First-principles data

| compound | symmetry | case | observed | theory | remark | result |
|---|---|---|---|---|---|---|
| ScPd | Cmmm, #65 | - | ScPd (Pm-3m): volume = 17.69 Å³/atom (diffraction) | DFT-LDA | - | V/N 16.8 Å³/atom |
| CsSbN2 | Fd-3m, #227 | - | - | WC | doubtful: the gap is so narrow that the bands may be crossed or inverted | theoretical minimum direct energy gap 0.100 eV |
| Ag2PdAl3 | P3m1 | - | - | EAM (force field) | doubtful: it relaxed to a cell whose proportions differ from the given one's by over 8% | G_Hill 32.73 GPa; E_Hill 89.48 GPa; elastic tensor component C11 175.7 GPa; elastic tensor component C12 100.3 GPa; elastic tensor component C13 73.77 GPa; elastic tensor component C33 166.9 GPa |
| CO2 phase III | - | - | CO2 (Pa-3): volume = 14.82 Å³/atom (150 K, diffraction) | r²SCAN+rVV10 | - | V/N 13.0 Å³/atom |
| Pb2CdSnTe4 | P2/m | - | - | DFT (PBEsol) | - | ΔHf -0.32 eV atom⁻¹ |
| AuCuO | P21/m, #11 | - | - | DFT (r2SCAN) | - | effective mass of electrons 1.50 m_0 |
| Pt5GeP | P4/mmm, #123 | - | - | WC | doubtful: it includes the strain energy of another functional's geometry | ΔHf -0.32 eV atom⁻¹ |
| ordered HfS0.5Te1.5 | C2/m, #12 | +2% biaxial strain in the (100) plane | - | r²SCAN+D3(BJ) | doubtful: the result may have an error that comes from the set-up or the analysis | maximum distance from Hf to its first-shell neighbors 2.930 angstrom |
| Gd2Rh3Al | R-3m, #166 | - | - | PBEsol+U+SOC | - | total magnetic moment per atom 2.36 μB per atom |
| ZnGeAs2 | P-4m2, #115 | - | ZnGeAs2 (I-42d): volume = 22.40 Å³/atom (diffraction) | PBEsol+D3 | - | V/N 21.9 Å³/atom |
| Ca3MgMo4O16 | C2, #5 | - | - | DFT (PBEsol) | doubtful | effective mass of electrons 8.13 m_0 |
| Cs2KTiF6 | Fm-3m, #225 | - | - | optB86b-vdW+SOC | doubtful: the cells may be in different spin or electronic states, so their differences needn't come from the stated change | mean density of states in a window of roughly ±0.2 eV centred on EF 0.822 states/eV per atom |